{"compound": "Ti4GaC3 MAX phase", "method": "r2SCAN meta-GGA", "minimum titanium–carbon bond distance d_min [Å]": 2.07, "minimum titanium–gallium bond distance d_min [Å]": 2.82}
{"compound": "BaMn(AsO4)2", "space_group": "C2/m", "method": "r2SCAN+U", "theoretical VBM–CBM gap [eV]": 2.31}
{"compound": "Y2HfS5", "space_group": "Pnma", "method": "r2SCAN meta-GGA", "total (electronic + ionic) dielectric constant": 17.8}
{"compound": "PtAlO4", "space_group": "I41md", "system": "for T = 300 K", "method": "r2SCAN meta-GGA", "κ_ph ∥ a [W/(m K)]": 40, "κ_lat (b axis) [W/(m K)]": 40, "κ_lat (c axis) [W/(m K)]": 44}
{"compound": "omega-Zr", "space_group": "P6/mmm", "method": "r2SCAN meta-GGA", "zero-point volume expansion [% of volume]": 0.21, "volume V at T = 300 K [Å3/atom]": 23.29, "density at 300 K [g/cm³]": 6.50, "static bulk modulus [GPa]": 97, "B(0 K) [GPa]": 97, "B(300 K) [GPa]": 95, "lab value": "density 6.59 g/cm³ (ω), bulk modulus 104 GPa (ultrasonic interferometry at 6.9-10.9 GPa); Zr (Im-3m): volume 23.72 Å³/atom (diffraction)"}
{"compound": "Na2FeO4", "space_group": "Cmcm", "method": "r2SCAN+U", "remark": "has imaginary modes", "min. phonon freq. (imag. as negative) [1/cm]": -48, "frequency of the highest phonon mode [1/cm]": 930, "zone-center wavenumber ν_LO of the highest longitudinal mode [1/cm]": 930}
{"compound": "CuZnP2O7", "space_group": "C2", "method": "HSE06 hybrid DFT", "electronic dielectric constant": 3.04, "index of refraction": 1.74, "refractive index anisotropy (Δn)": 0.074, "below-gap reflectance": 0.074, "electronic polarizability [Å³ per formula unit]": 11.5}
{"compound": "LaCr4Al8", "space_group": "I4/mmm", "method": "r2SCAN meta-GGA", "mean La on-site force constant [N/m]": 129, "mean Cr on-site force constant [N/m]": 141, "mean Al on-site force constant [N/m]": 108}
{"compound": "BaAuAs", "space_group": "P63/mmc", "method": "r2SCAN+rVV10", "slope of ω(P) for the highest-energy phonon [cm-1/GPa]": 6.8, "Gruneisen parameter of the highest phonon mode": 2.80, "min. Grüneisen γ (modes ≥ 50 cm-1)": -0.1, "K_0 [GPa]": 59}
{"compound": "CH3NH3AsO2·H2O", "space_group": "P21", "method": "r2SCAN+rVV10 and r2SCAN", "remark": "signs depend on the cell's orientation", "piezo constant e14 [C/m2]": 0.03, "piezo constant e16 [C/m2]": 0.00, "piezo constant e21 [C/m2]": 0.07, "piezo constant e22 [C/m2]": -0.10, "piezo constant e23 [C/m2]": 0.03, "piezo constant e25 [C/m2]": -0.03}
{"compound": "Ca(HF2)2", "space_group": "Fddd", "method": "r2SCAN meta-GGA", "mean Ca on-site force constant [N/m]": 144, "mean H on-site force constant [N/m]": 99, "mean F on-site force constant [N/m]": 144}
{"compound": "NaBa3PdO6", "space_group": "R-3c", "method": "r2SCAN meta-GGA", "average vibrational frequency of the sodium atoms [1/cm]": 206, "average vibrational frequency of the barium atoms [1/cm]": 104, "average vibrational frequency of the palladium atoms [1/cm]": 249, "average vibrational frequency of the oxygen atoms [1/cm]": 342}